DFT results

rock-salt strontium sulfide by PET-OMAD-S (machine-learned potential) => cell volume per atom 26.6 Å³ per atom; vs measured: volume 27.27 Å³/atom (diffraction)
hexagonal Fe3Ge2Hf3Pb [P-62m] by SevenNet-0 (machine-learned potential) => cell volume per atom 16.5 Å³ per atom
AlIn7Te2Se3S3 [P3m1] by MACE-MPA-0+D3(BJ) (machine-learned potential) => cell volume per atom 29.3 Å³ per atom
CdZn4SSe4 [Imm2] by Stillinger-Weber (force field) => cell volume per atom 23.1 Å³ per atom
D022 zirconium trialuminide by GGA-PBE => cell volume per atom 17.7 Å³ per atom
MgCd2C3N6 [C2/m] by GGA-PBEsol => cell volume per atom 12.3 Å³ per atom
trigonal Hf3SSe5 [P31m] by rev-vdW-DF2 => cell volume per atom 24.4 Å³ per atom
orthorhombic HZO [Pban] by GGA-PBE => cell volume per atom 11.4 Å³ per atom
orthorhombic MoN2W [Imm2] by GGA-PBE => cell volume per atom 10.3 Å³ per atom
WMo3 [P4/mmm] by GGA-PBEsol => cell volume per atom 15.4 Å³ per atom
Ni3PtO8 [P-3m1] by rev-vdW-DF2 => cell volume per atom 10.4 Å³ per atom
orthorhombic Mo2W [Fmmm] by CHGNet 0.3.0 (machine-learned potential) => cell volume per atom 16.1 Å³ per atom
SnGe [P63mc] by r²SCAN => cell volume per atom 28.7 Å³ per atom
CuAu-ordered InGaP2 [P-4m2] by PET-MAD-S 1.6+D3(BJ) (machine-learned potential) => cell volume per atom 22.5 Å³ per atom
tetragonal Ag5CdIn2 [I4/mmm] by SevenNet-0 (machine-learned potential) => cell volume per atom 19.5 Å³ per atom
orthorhombic NiPt4Y [Cmmm] by GGA-PBEsol => cell volume per atom 16.7 Å³ per atom
triclinic Hf2S6Ti [P-1] by PET-OMAD-S+D3(BJ) (machine-learned potential) => cell volume per atom 19.1 Å³ per atom
monoclinic zirconium silicate [P2] by GGA-PBEsol => cell volume per atom 16.8 Å³ per atom; vs measured: ZrSiO4 (I41/amd): volume 10.94 Å³/atom (diffraction)
PdSe2 [Pa-3] by PET-OMat-S (machine-learned potential) => cell volume per atom 20.7 Å³ per atom; vs measured: PdSe2 (Pbca): volume 21.20 Å³/atom (diffraction)
orthorhombic CoPd3Si8 [Pmmm] by GGA-PBEsol => cell volume per atom 14.8 Å³ per atom
monoclinic Li4NbS8Sc2Ta [C2/m] by PET-OMAD-S (machine-learned potential) => cell volume per atom 16.3 Å³ per atom
orthorhombic BaO6SrTiZr [Pmmm] by LDA => cell volume per atom 12.9 Å³ per atom
trigonal CuNiSb2 [P-3m1] by GGA-PBEsol => cell volume per atom 17.9 Å³ per atom; vs measured: volume 18.26 Å³/atom (diffraction)
monoclinic Ca3Cl8Mg [C2/m] by r2SCAN+rVV10 => cell volume per atom 26.2 Å³ per atom
rhombohedral C2SeTeTl4 [R3m] by PET-MAD-S 1.6 (machine-learned potential) => cell volume per atom 25.8 Å³ per atom
monoclinic AlN4Sc3 [C2/m] by GGA-PBEsol => cell volume per atom 10.5 Å³ per atom
cubic AgCs2F6Ga [Fm-3m] by SevenNet-0 (machine-learned potential) => cell volume per atom 18.0 Å³ per atom
orthorhombic GeO4Sn [Cmmm] by GGA-PBEsol => cell volume per atom 10.8 Å³ per atom
orthorhombic Cd3P8Zn [C222] by GGA-PBEsol => cell volume per atom 20.8 Å³ per atom
orthorhombic C3NTa2V2 [Fmm2] by MACE-MPA-0 (machine-learned potential) => cell volume per atom 10.4 Å³ per atom
orthorhombic HfS4Sn [Imma] by GGA-PBE => cell volume per atom 24.1 Å³ per atom
trigonal Al2GaInO6 [P-3m1] by LDA => cell volume per atom 10.0 Å³ per atom